Simulation summary

crystal  space group  case  theory  remark  result  experiment
rhombohedral TaB3  #166  -  DFT (PBE)  -  formation energy -0.49 eV per atom  -
trigonal zinc fluoride (ZnF2)  #154  -  PBE0  -  calculated band gap 7.26 eV  ZnF2 (P42/mnm): band gap 7.0 eV
Nb2B5  C2/m  -  DFT (PBE)  -  density 5.93 g/cm³; cohesive energy 7.11 eV/atom; states at Fermi level 0.11 per eV per atom  -
tetragonal SnSi3S8  #82  -  r2SCAN+rVV10  -  calculated least direct gap 2.19 eV  -
cubic MnCoBe4  #216  -  r2SCAN meta-GGA  -  density 4.72 g/cm³; cohesive energy 4.15 eV/atom; states at Fermi level 0.31 per eV per atom  -
Ag2AuSbTe3  Cc  -  r2SCAN+rVV10  -  calculated gap's slope with the logarithm of the volume 2.19 eV; gap's slope with pressure -64.8 meV per GPa; calculated least direct gap's slope with the logarithm of the volume 2.70 eV  -
hexagonal Ir2Pt2B  #194  -  r2SCAN meta-GGA  -  density 19.71 g/cm³; energy above competing phases 59 meV/atom; cohesive energy 6.44 eV/atom; states at Fermi level 0.94 per eV per atom  -
epsilon-iron oxyhydroxide  -  -  DFT (PBE)  -  density 4.37 g/cm³; energy above competing phases 45 meV/atom; cohesive energy 4.51 eV/atom  FeO(OH) (goethite, Pnma): density 4.3 g/cm³ (specific gravity)
Be2C  Fm-3m  -  diffusion Monte Carlo on cohesion (with LDA's fixed nodes)  -  cohesive energy by diffusion Monte Carlo 5.05 eV per atom  cohesive energy 5.12 eV per atom (cubic, atomization energy from thermochemical data at 298 K)
hexagonal sodium bismuthide  #194  -  r2SCAN+rVV10  -  density 3.81 g/cm³; energy above competing phases -127 meV/atom; cohesive energy 1.98 eV/atom  density 3.7 g/cm³
spinel MgV2O4  Fd-3m  -  r2SCAN+rVV10  -  density 4.34 g/cm³; energy above competing phases -6 meV/atom; cohesive energy 6.10 eV/atom  density 4.246 g/cm³ (spinel, X-ray density)
orthorhombic silver ferrite (AgFeO2)  #33  -  DFT (PBE)  -  magnetic moment 0.00 μB per atom  -
KCoIO6  C2/c  -  r2SCAN+U  -  formation energy -0.92 eV per atom  -
monoclinic magnesium cobalt hydride (Mg2CoH5)  #12  -  r2SCAN meta-GGA  -  density 2.92 g/cm³; cohesive energy 2.77 eV/atom  Mg2CoH5 (P4/nmm): density 2.882 g/cm³
BiNiSe  P213  -  r2SCAN meta-GGA  -  density 9.57 g/cm³; energy above competing phases 14 meV/atom; cohesive energy 3.40 eV/atom; states at Fermi level 0.46 per eV per atom  -
monoclinic BiCo2F9  #5  -  r2SCAN+U  -  largest atomic moment 3.10 μB; magnetisation 0.00 T; lead of parallel spins over the best other order -63 meV per magnetic atom  -
FeVO4  Cmcm  -  r2SCAN meta-GGA  -  share of O p in the valence edge 67 %  -
monoclinic SrFe2O4  #11  -  r2SCAN+U  -  volume 12.1 Å³ per atom  SrFe2O4 (P21/c): volume 14.32 Å³/atom (diffraction)
hexagonal KAuTe  #194  -  DFT (PBE)  -  density 6.13 g/cm³; cohesive energy 2.79 eV/atom; states at Fermi level 0.03 per eV per atom  -
orthorhombic Zr3O  #65  -  r2SCAN meta-GGA  -  magnetic moment 0.00 μB per atom  -
RbV(CO3)2  R-3m  -  r2SCAN+rVV10  -  density 3.46 g/cm³; energy above competing phases 10 meV/atom; cohesive energy 5.77 eV/atom  -
LaCoAl3  I4mm  -  r2SCAN meta-GGA  -  magnetic moment 0.00 μB per atom  -
monoclinic La2Pt  #14  -  r2SCAN meta-GGA  -  shear modulus 13 GPa; Young's modulus 37 GPa  -
orthorhombic lithium metagermanate (Li2GeO3)  #62  -  r2SCAN meta-GGA  -  calculated band gap 4.43 eV  Li2GeO3 (phase not stated): optical gap 6.0 eV (approximate value, photoluminescence)
Ba4ZnTiOs2O12  R-3m  -  r2SCAN+U  -  calculated least direct gap 0.84 eV  -
NaYCu2O4  Cmmm  -  r2SCAN+rVV10  -  density 5.55 g/cm³; energy above competing phases 25 meV/atom; cohesive energy 5.07 eV/atom  -
cubic CoRhZn2  #225  -  DFT (PBEsol)  -  density 9.81 g/cm³; states at Fermi level 1.24 per eV per atom  -
hexagonal UTa3C2N2  #194  -  r2SCAN meta-GGA  the magnetic order is undecided  magnetic moment 0.32 μB per atom  -
BaMg  Pm-3m  -  r2SCAN meta-GGA  -  magnetic moment 0.00 μB per atom  -
monoclinic CsRbAu2  #15  compare: mixture  DFT-LDA  -  volume in LDA 33.67 Å³ per atom; formation energy in LDA -0.190 eV per atom  -
monoclinic LiInSi2O6  #9  -  r2SCAN meta-GGA  -  volume 19.5 Å³ per atom  LiInSi2O6 (C2/c): volume 11.19 Å³/atom (diffraction)
stibiotantalite (TaSbO4)  -  -  r2SCAN meta-GGA  -  magnetic moment 0.00 μB per atom  -